[GGA-PBEsol] BST50 (BaSrTi2O6) (space group Imm2), +1.5% biaxial strain in the (001) plane: theoretical smallest direct gap = 2.050 eV; vs measured: BaSrTi2O6 (alloy, Pm-3m): smallest direct gap = 3.96 eV (film, optical transmittance)
[HSE06@PBE] cadmium metaarsenate (CdAs2O6) (space group P-31m), -1.5% biaxial strain in the (0001) plane: theoretical smallest direct gap = 4.559 eV
[r2SCAN meta-GGA] SnTiS4, 2D sheet, +3% biaxial strain in its plane: theoretical smallest direct gap = 0.978 eV
[r2SCAN meta-GGA] Ge2SiN4 (space group I-42d): theoretical smallest direct gap = 3.036 eV
[GW (G0W0@PBE)] PbCaC2O6 (space group R-3): theoretical smallest direct gap = 6.210 eV
[PBE+D3(BJ)] cinnabar-phase cadmium telluride: theoretical smallest direct gap = 0.663 eV; vs measured: CdTe (β, F-43m): band gap = 1.44 eV (300 K)
[B3PW91] B2NP (space group P3m1), +1% uniaxial strain along [1-100], other dimensions held: theoretical smallest direct gap = 2.313 eV
[HSE03] AlB7As8 (space group Pmm2): theoretical smallest direct gap = 0.860 eV
[GW (G0W0@PBE)] Rb3Cl2Br (space group P-3m1), on the lattice of Cs3Cl2Br: theoretical smallest direct gap = 6.643 eV
[GGA-PBE] Sn3TiMg2O10 (space group Cm), +2.25% biaxial strain in the (001) plane: theoretical smallest direct gap = 2.634 eV
[GW (G0W0@PBEsol)] CaSrPI (space group Pmm2), at 4.5 GPa: theoretical smallest direct gap = 2.101 eV
[WC] Mg4Si3GeN8 (space group P1): theoretical smallest direct gap = 4.069 eV
[GW (G0W0@PBEsol)] nitratine (sodium nitrate) (space group R-3c): theoretical smallest direct gap = 7.474 eV
[GGA-PBEsol] GeBiSbTe4, 2D sheet: theoretical smallest direct gap = 0.991 eV
[HSE06 hybrid DFT] HfSnS2Se2, 2D sheet (remark: doubtful: the gap is so narrow that the bands may be crossed or inverted): theoretical smallest direct gap = 1.085 eV
[HSE06@PBE] moissanite-6H (silicon carbide), -1% biaxial strain in the (10-10) plane: theoretical smallest direct gap = 4.122 eV; vs measured: unstrained SiC (cubic, F-43m): smallest direct gap = 6.0 eV (300 K)
[PBE0@PBE] ZrSi2O6 (space group C222), +3.6% biaxial strain in the (001) plane: theoretical smallest direct gap = 7.691 eV
[HSE06@PBE] TaSbO5 (space group P2/m): theoretical smallest direct gap = 3.439 eV
[GGA-PBE] AlGa5In2N8 (space group P3m1), +1.6% biaxial strain in the (0001) plane, other dimensions held: theoretical smallest direct gap = 0.578 eV
[HSE06@PBE] Ge6SeTe5 (space group Cm), -2% biaxial strain in the (001) plane: theoretical smallest direct gap = 0.993 eV
[r²SCAN0] SiSSe (space group P3m1), +0.75% shear strain between [1-100] and [0001]: theoretical smallest direct gap = 3.141 eV
[HSE06@PBE] Bi3Tl2Pt4Cl3, 2D sheet: theoretical smallest direct gap = 2.106 eV
[HSE06 hybrid DFT] SnGeSi4 (space group P3m1), -0.75% uniaxial strain along [1-100] (remark: doubtful: the step to a band edge, which was taken from another method's bands, may not hold here): theoretical smallest direct gap = 0.833 eV
[DFT-LDA] ZrSiGeO6 (space group P2): theoretical smallest direct gap = 4.354 eV
[HSE06@PBE] CdTeMoO6, 2D sheet: theoretical smallest direct gap = 4.893 eV
[GGA-PBEsol] Zn2Ca3SrN4 (space group Amm2): theoretical smallest direct gap = 0.903 eV
[PBE+D3(BJ)] LaTeCl (space group P6_3mc): theoretical smallest direct gap = 2.362 eV
[PBEsol+D3] Li3As (space group P63/mmc): theoretical smallest direct gap = 1.914 eV
[GW (G0W0@PBE)] AlInP2 (space group R3m), at 8 GPa: theoretical smallest direct gap = 2.931 eV; vs measured: Al0.5In0.5P (alloy, F-43m): smallest direct gap = 2.61 eV (film, 6e+17 carriers per cm³, p-type cladding layer in laser structure, photoreflectance)
[PBEsol+D3(BJ)] AlGaO3 (space group Cm): theoretical smallest direct gap = 3.248 eV; vs measured: AlGaO3 (alloy, R-3c): band gap = 6.45 eV (film, XPS energy-loss onset)
[GGA-PBEsol] TaCo3Li2O8 (space group R-3m), -2% uniaxial strain along [0001] (remark: doubtful): theoretical smallest direct gap = 0.882 eV
[HSE06@PBE] aluminum nitride (AlN), +1.5% uniaxial strain along [11-20]: theoretical smallest direct gap = 5.422 eV; vs measured: unstrained AlN (wurtzite, P63mc): band gap = 6.3 eV (298 K)